DFT-PBEsol gives Ir on the Y site ($\mathrm{Ir_{Y}}$) in rock-salt YN (1 in 16) a substitutional energy of 5.48 eV. N12 gives a (001)-oriented intermetallic Nb$_{8}$Fe surface in Fmmm, No. 69 (6.8 Å film) (remark: doubtful: it includes the strain energy of another functional's geometry) a surface energy of 2.58 J m⁻². DFT (LDA) gives the (010) surface of C54 TiGe2 in Fddd (10.7 Å film) a surface energy of 1.67 J m⁻². DFT-PBEsol gives intermetallic MgLa$_{2}$Zn in Fm$\bar{3}$m, No. 225 a calculated band gap of 0.00 eV. TASK gives Al$_{3}$B$_{2}$As$_{5}$ in Cm, No. 8 a calculated max. energy gap near E$_{F}$ of 1.447 eV and a calculated E$_{LUMO}$ − E$_{HOMO}$ of 1.447 eV. DFT-PBEsol predicts that titanium tantalum aluminum carbide (Ti$_{2}$TaAlC$_{2}$) in P$\bar{3}$m1, No. 164 has an E$_{form}$ of -0.80 eV/atom. DFT-PBEsol gives intermetallic RuCo$_{5}$Cu$_{2}$ in Immm, No. 71 a DOS near E$_{F}$ (about ±0.4 eV) of 1.335 states/eV per atom, a spin polarization near E$_{F}$ of -41.11 % and a largest atomic spin magnetic moment of 1.409 μ_B. DFT-PBEsol gives chromium aluminum carbide (Cr$_{2}$AlC) in R3m, No. 160 a DOS near E$_{F}$ (about ±0.4 eV) of 0.864 states/eV per atom. PET-OMat-S+D3(BJ) (machine-learned potential) predicts that a neutral As vacancy defect ($\mathrm{v_{As}}$) (site 6 of 6) in Al$_{7}$As$_{6}$Sb in R3m, No. 160 (42-atom cell, from the pure elements) has a defect formation enthalpy ΔH$_{f}$ of 3.41 eV. DFT-PBEsol predicts that a neutral Si-on-Rh antisite ($\mathrm{Si_{Rh}}$) (11-fold site) in niobium rhodium silicide (NbRh$_{5}$Si) in P4/mmm, No. 123 (28-atom cell, from the pure elements) has a defect formation enthalpy ΔH$_{f}$ of -0.48 eV. DFT-PBEsol predicts that intermetallic MgCo$_{5}$Ga$_{4}$ in P4/mmm, No. 123 has a mean atomic volume of 11.8 A^3/atom. DFT-r2SCAN gives Sn on the As site ($\mathrm{Sn_{As}}$) in In$_{2}$Al$_{2}$P$_{3}$As in Fmm2, No. 42 (1 in 4) a substitutional energy of 2.40 eV. DFT-PBEsol gives Zr substituting for Nb in A15 Nb3Sn in Pm-3n (1 in 24) (remark: doubtful: the cells may differ in a second way, such as a distortion that only some of them made, so their differences needn't come from the stated change) a substitutional energy of -0.06 eV. HISS predicts that a (010)-oriented intermetallic Pd$_{4}$Au$_{3}$ surface in Immm, No. 71 (5.9 Å film) has a vacuum work function of 5.25 eV. MS0 predicts that a (001)-oriented ScMoO$_{4}$F surface in C2/m, No. 12 (14.8 Å film) has an electron affinity (EA) of 4.95 eV. PET-OMat-S (machine-learned potential) predicts that Au substituting for Al in beta1-Cu3Al in Fm-3m (1 in 8) has a substitutional energy of 0.86 eV. DFT-r2SCAN gives a (010)-oriented Cd$_{5}$S$_{3}$SeTe surface in Imm2, No. 44 (8.5 Å film) an electron affinity (EA) of 4.13 eV. DFT-PBEsol predicts that intermetallic Ta$_{8}$Rh in I4/mmm, No. 139 has a DOS near E$_{F}$ (about ±0.4 eV) of 0.896 states/eV per atom. PBEsol+DMFT predicts that Ti2CrN3 in P-3m1 has a highest long-lived on-site d-electron moment in the paramagnetic (PM) phase of 2.051 μ_B and a largest instantaneous d-shell moment m$_{inst}$ of 2.536 μ_B. DFT-PBEsol predicts that Li$_{6}$TaNb$_{4}$VCo$_{6}$Al$_{6}$ in P1, No. 1 has a transverse wave speed c$_{T}$ in a polycrystalline solid of 3.728 km/s and a Debye characteristic temperature from elastic data of 523.1 K. MACE-MPA-0 (machine-learned potential) gives the (100) surface of PbFCl-type CeOCl in P4/nmm (4.0 Å film) a surface energy of 0.38 J m⁻². DFT-PBEsol predicts that a (110)-oriented surface of barium vanadium oxide (Ba$_{2}$V$_{2}$O$_{7}$) in C2/m, No. 12 (18.5 Å film) (remark: doubtful: the cells may differ in a second way, such as a distortion that only some of them made, so their differences needn't come from the stated change) has a surface energy of 0.41 J m⁻². SevenNet-l3i5 (machine-learned potential) predicts that In on the Sn site ($\mathrm{In_{Sn}}$) in orthorhombic Pd$_{2}$Sn (1 in 8) has a substitutional energy of 0.03 eV. vdW-DF-cx gives Sn substituting for Bi (site 1 of 2) in BiO2 in Pnna (1 in 16) (remark: doubtful: it includes the strain energy of another functional's geometry) a substitutional energy of -0.15 eV. HISS predicts that Lu on the La site ($\mathrm{Lu_{La}}$) in orthorhombic perovskite LaYO$_{3}$ (12.5% Lu) has a calculated max. energy gap near E$_{F}$ of 7.128 eV and a calculated E$_{LUMO}$ − E$_{HOMO}$ of 7.128 eV. HISS gives a neutral Fe-on-Al antisite ($\mathrm{Fe_{Al}}$) (14-fold site) in intermetallic ZrFe$_{4}$Al$_{8}$ in C2/m, No. 12 (26-atom cell) a DOS near E$_{F}$ (about ±0.4 eV) of 0.280 states/eV per atom, a spin polarization near E$_{F}$ of -17.89 %, a net spin magnetization integrated over the cell of 21.5 μ_B and a largest atomic spin magnetic moment of 3.119 μ_B. DFT-PBEsol gives potassium sodium mercury arsenide (K$_{2}$Na$_{2}$HgAs$_{2}$) in R$\bar{3}$m, No. 166 a lowest Γ-point phonon frequency excluding acoustic modes (imaginary reported as negative) of 32.57 cm^-1. r2SCAN+SOC gives a neutral P vacancy defect ($\mathrm{v_{P}}$) (9-fold site) in scandium ruthenium phosphide (ScRu$_{6}$P$_{4}$) in P$\bar{6}$m2, No. 187 (33-atom cell, from the pure elements) a defect formation enthalpy ΔH$_{f}$ of 5.01 eV. SevenNet-0 (machine-learned potential) gives a (111)-oriented intermetallic ZrCd$_{3}$ surface in Pm$\bar{3}$m, No. 221 (12.5 Å film) a surface energy of 0.81 J m⁻². DFT-HSE06 predicts that aluminum antimonide (AlSb) has a mean atomic volume of 29.4 A^3/atom. As measured, it has a volume of 28.86 Å³/atom (diffraction). DFT-r2SCAN predicts that Hf on the Zr site ($\mathrm{Hf_{Zr}}$) in potassium tin zirconium selenide (K$_{2}$SnZrSe$_{4}$) in P2/m, No. 10 (1 in 4) has a substitutional energy of 0.19 eV. DFT-HSE06 predicts that Cd$_{5}$SSe$_{4}$ in I$\bar{4}$m2, No. 119 has an E$_{form}$ of -0.77 eV/atom.